Task: estimate the r²SCAN result for the Sc-Zr-Ir compound Sc<sub>3</sub>ZrIr<sub>4</sub> in R-3m.
Answer: magnetization 0.074 T and spin polarisation P(E<sub>F</sub>) 39 %

Q: What does r²SCAN give for the Ba-Ca-La-Ir compound BaCa<sub>2</sub>LaIr in P4/mmm?
A: The colour parameter L* is 76, the redness (a*) is 0.00, the colour coordinate b* is -5 and the chroma C* is 5.

Q: What does r²SCAN give for Sr2Rh3As2 in C2/m?
A: The magnitude of the As quadrupole coupling constant is 50.6 MHz and the maximum arsenic nuclear quadrupole resonance (NQR) frequency is 26.4 MHz.

Q: What does r²SCAN give for Ca<sub>2</sub>AlF<sub>8</sub> (calcium aluminum fluoride) in C2/m?
A: The elastic constant C<sub>44</sub> is 30.8 GPa, the elastic constant C<sub>55</sub> is 58.3 GPa, the elastic constant C<sub>66</sub> is 12.9 GPa, the elastic constant C<sub>15</sub> is 2.0 GPa, the elastic constant C<sub>25</sub> is 11.4 GPa and the elastic constant C<sub>35</sub> is 10.2 GPa.

Task: estimate the r²SCAN result for the Ba-Ni-Rh compound BaNi<sub>2</sub>Rh in Pmmn.
Answer: volume-normalised absorption cross-section of a small spherical particle in water over 400–700 nm 16 μm²/μm³ and volume-normalised absorption cross-section of a small spherical particle in water over 700–1350 nm 3.8 μm²/μm³

Task: estimate the r²SCAN+rVV10 result for Sr2CdAsP in Cmc21.
Answer: NN Cd–P separation 2.62 Å, NN Cd–As separation 2.81 Å and NN Sr–P separation 2.98 Å

Task: estimate the r²SCAN result for Ir<sub>6</sub>Sn<sub>5</sub>B<sub>2</sub> (iridium tin boride) in P-62m.
Answer: atomic volume 16.5 Å^3/atom
Experiment gives it a volume of 16.18 Å³/atom (diffraction).

Task: estimate the r²SCAN result for tetragonal TmFe4Ge2 in P42/mnm, tetragonal.
Answer: density of states at the Fermi energy 0.49 per eV per atom